Computed values

mercuric cyanamide (space group R-3m, No. 166) | PET-OMAD-S (machine-learned potential) | average volume per atom: 13.9 Å3/atom; vs observed: HgCN2 (P21/c): volume 15.25 Å³/atom (diffraction)
ordered Bi₂S₀.₅Se₀.₅Te₂ (space group Cm, No. 8) | SevenNet-0+D3(BJ) (machine-learned potential) | average volume per atom: 31.3 Å3/atom
InGeGaTe₃ (space group Fmm2, No. 42) | DFT-PBEsol | average volume per atom: 26.6 Å3/atom
Ta₂CSb (space group P6₃/mmc, No. 194) | optB88-vdW | average volume per atom: 16.1 Å3/atom